DFT results

Boltzmann equation in r2SCAN gives CsRb3Ir4Ta4O24 [Pmm2] (temperature: 300) (remark: without scattering by spins) a Tr(κL)/3 (r2SCAN, T = 300 K) of 1.96 W/(m·K), a lattice thermal conductivity along the least conductive direction at room temperature (BTE, r2SCAN) of 1.85 W/(m·K) and a κL,max/κL,min at room temperature (r2SCAN, BTE) of 1.12.

HSE06, with r2SCAN's spin-orbit correction predicts that GaAs (gallium arsenide) (wavelength: 850, thickness: 600, diameter: 5, bias: 1.2, gap: HSE06, bands: hse06) has a calculated band gap energy Eg of the photodiode material of 1.25 eV.

r2SCAN+rVV10 predicts that the (11-20) surface of HgCd2PoTe2 [P3m1] has a surface energy σ of 0.31 J/m².

r2SCAN meta-GGA gives the (201) surface of Zr6InSb [Pm-3] a work function Φ of 3.82 eV.

r2SCAN meta-GGA predicts that Zn3CuLuCaAs4 [P3m1] (temperature: 300) has a lattice thermal conductivity κL in the c direction at room temperature from the phonon BTE with the r2SCAN functional of 1.39 W/(m·K).

r2SCAN meta-GGA gives the (0001) facet of Au3GdO6 [P-3m1] an ionization energy of 5.42 eV.

Meep, on r2SCAN+rVV10 with the gap of HSE06 predicts that GeNbSbO6 [P3] has a wire grid polarizer contrast ratio at 193 nm of 37.0 dB and a WGP transmission T (λ = 193 nm) of 26 %.

r2SCAN meta-GGA predicts that VSm3O7 [C2/m] has an enthalpy of formation of -3.48 eV atom⁻¹.

r2SCAN meta-GGA predicts that Ti2O3F2 [C2/c] (temperature: 300, carriers: holes, doping: 19) has a longitudinal modulus CL as entered in AMSET of 216 GPa.

r2SCAN+rVV10 predicts that alpha-magnesium bismuthide [P-3m1] has a modulus of rigidity of 18 GPa and a Young's modulus (Y) of 48 GPa. When it is measured, the shear modulus is 13.4 GPa (resonant ultrasound spectroscopy) and the Young's modulus is 36 GPa (by resonant ultrasound spectroscopy).

HSE06 hybrid DFT gives K3Ga3Sn12Ge8 [Pm-3n] a calculated bandgap of 1.33 eV.

r2SCAN+rVV10 gives HfMnSi2Se6 [R3] (temperature: 300) a four-phonon contribution to the total scattering rate of heat-carrying phonons at room temperature (BTE, r2SCAN) of 5.0 % and a phonon MFP at 50% of cumulative κL at room temperature from the Boltzmann transport equation with r2SCAN of 57.3 nm.

isotropic Eliashberg theory in r2SCAN gives Cd2Pt5Ti [P4/mmm] a r2SCAN superconducting transition temperature from isotropic Eliashberg theory of 0.0 K.

r2SCAN meta-GGA gives TlAsS2 [Cc] an enthalpy of formation of -0.30 eV atom⁻¹.

Boltzmann equation in r2SCAN predicts that NaTl2AgMo9Se11 [P-1] has a r2SCAN coherence fraction κC/(κP + κC) at room temperature of 58 %, a κL,max/κL,min at room temperature (r2SCAN, BTE) of 1.29, a lattice thermal conductivity along the least conductive direction at room temperature (BTE, r2SCAN) of 0.28 W/(m·K), a mean phonon Γ/ω (r2SCAN, 300 K) of 4.1 % and an average lattice thermal conductivity at room temperature from the Boltzmann transport equation with r2SCAN of 0.32 W/(m·K).

r2SCAN+U, at 300 K with vibrations predicts that Mo2Si2O7 [P21/c] has an atomic volume at room temperature with phonon contributions (r2SCAN+U) of 11.74 Å³/atom.

r2SCAN, from the Fermi surface predicts that Nb2TiZrCa4O12 [P-1] has a ⟨ħω_p⟩ of 1.93 eV.

r2SCAN meta-GGA predicts that Pt2Pd3K4Cs6C10 [C2/m] has an atomic volume of 27.1 Å³/atom.

r2SCAN+rVV10 gives Fe2Se3S [P21] an atomic volume of 15.1 Å³/atom.

r2SCAN meta-GGA predicts that Zn2HfTiN4 [Pmn21] has a mass per unit volume of 6.80 g/cc, an energy relative to competing phases of 25 meV/atom and a crystal binding energy relative to isolated atoms of 5.24 eV atom⁻¹.

r2SCAN meta-GGA gives Mo3O7F2 [Amm2] a modulus of rigidity of 87 GPa and a Young's modulus (Y) of 227 GPa.

r2SCAN meta-GGA predicts that Sc2CSe [R-3m] has an atomic volume of 16.3 Å³/atom.

r2SCAN meta-GGA gives Sn2PbO6 [Pbcn] an atomic volume of 12.5 Å³/atom.

strained cells' levels (r2SCAN, without spin-orbit coupling) predicts that Mg7Sn2Sb2 [Fd-3m] (temperature: 300, bands: hse06, carriers: electrons, doping: 19) has a conduction-band deformation potential of 3.0 eV.